HSE06+D3(BJ) gives AsF4 [No. 1] a theoretical lowest direct band-gap energy E_dir of 6.934 eV.
DFT (r2SCAN) predicts that Ti3Pt3Ge2Si [No. 44] ((001) in-plane biaxial strain of +0.8%) has a theoretical lowest direct band-gap energy E_dir of 1.286 eV.
PBEsol+D3(BJ) gives KCdCO3F [P-6m2] a theoretical lowest direct band-gap energy E_dir of 1.986 eV. When it is measured, the optical gap is 5.11 eV (powder, diffuse reflectance).
DFT (r2SCAN) gives ordered LiTaSe0.5S1.5 [No. 156] a theoretical lowest direct band-gap energy E_dir of 1.461 eV.
hybrid DFT (HSE06) predicts that the rubidium potassium copper arsenide RbK4CuAs2 [No. 166] (cell parameters taken from RbK4CuSb2) has a theoretical lowest direct band-gap energy E_dir of 0.919 eV, an isotropic shear modulus μ (Hill approximation) of 3.59 GPa, an E_VRH of 8.89 GPa, a C33 of 6.20 GPa, a C44 of 2.45 GPa and a Poisson's ratio (Hill) of 0.239.
hybrid DFT (HSE06) predicts that the strontium iridium hydride Sr2IrH5 [No. 107] has a theoretical lowest direct band-gap energy E_dir of 1.240 eV.
DFT (r2SCAN) predicts that MgO [Pm-3m] (at 12 GPa) has a theoretical lowest direct band-gap energy E_dir of 5.300 eV. As measured, MgO (NaCl type, Fm-3m) at ambient pressure has a band gap of 8.0 eV.
HSE06+D3 predicts that SeO2 [Pmc21] (-1.5% biaxial strain in the (100) plane) has a theoretical lowest direct band-gap energy E_dir of 5.516 eV, a median energy of optical transitions of 9.161 eV, a strain energy of 1.535 meV/atom and an average of the two in-plane principal stresses (tension taken as positive) of -0.743 GPa.
vdW-DF-cx predicts that ordered Sn0.5Si0.5O2 [No. 149] ((0001) in-plane biaxial strain of +1.5%) has a theoretical lowest direct band-gap energy E_dir of 2.253 eV.
PBE0 gives BN [No. 216] ((111) in-plane biaxial strain of -2%) a theoretical lowest direct band-gap energy E_dir of 10.88 eV. When BN (hexagonal (h-BN), P63/mmc) is measured, the smallest direct gap is 6.4 eV (film, 300 K, photocurrent spectroscopy).
HSE03 gives the barium lead titanium oxide BaPbTi2O6 [No. 38] (under uniaxial strain of +2.4% in the [010] direction) a theoretical lowest direct band-gap energy E_dir of 3.733 eV.
hybrid DFT (HSE06) predicts that Ag2CdSiSe2Te2 [C2] has a theoretical lowest direct band-gap energy E_dir of 1.288 eV.
HISS gives C22H14N2 [No. 14] (3 GPa) a theoretical lowest direct band-gap energy E_dir of 2.830 eV.
SCAN gives the calcium zirconium nitride CaZrN2 [No. 129] a theoretical lowest direct band-gap energy E_dir of 2.014 eV.
MS-B86bl gives YOBr [No. 166] (cell parameters taken from YOCl) a theoretical lowest direct band-gap energy E_dir of 4.764 eV.
hybrid DFT (HSE06) predicts that GaB2P2Sb [P3m1] has a theoretical lowest direct band-gap energy E_dir of 1.195 eV.
r²SCAN-L predicts that Ag2ZnSiS4 [No. 7] has a theoretical lowest direct band-gap energy E_dir of 2.112 eV. Experimentally, it has a band gap of 3.28 eV (monoclinic, direct).
PBE0-1/3 gives the titanium tin sulfide TiSn3S8 [No. 156] (under uniaxial strain of -2% in the [1-100] direction) a theoretical lowest direct band-gap energy E_dir of 2.667 eV.
evGW@r²SCAN predicts that H2TeAsF5 [No. 4] (remark: doubtful: the cells may differ in a second way, such as a distortion that only some of them made, so their differences needn't come from the stated change) has a theoretical lowest direct band-gap energy E_dir of 7.251 eV.
TPSSh gives the scandium copper aluminum oxide Sc2CuAlO5 [No. 156] (cell parameters taken from Sc2CuGaO5) a theoretical lowest direct band-gap energy E_dir of 0.821 eV.
GW (G₀W₀@r²SCAN) gives the titanium platinum nickel germanide Ti5Pt3Ni2Ge5 [No. 5] (10 GPa) a theoretical lowest direct band-gap energy E_dir of 1.276 eV.
PBE0 predicts that PbGe7SeTe7 [No. 8] (under uniaxial strain of -4.5% in the [100] direction) has a theoretical lowest direct band-gap energy E_dir of 1.580 eV.
evGW0@r²SCAN predicts that intermetallic RbPbBi [No. 186] ((11-20) in-plane biaxial strain of +3%) has a theoretical lowest direct band-gap energy E_dir of 0.535 eV.
GW (G₀W₀@PBEsol) predicts that C26H8Cl2F14N2O4 [No. 2] has a theoretical lowest direct band-gap energy E_dir of 3.548 eV.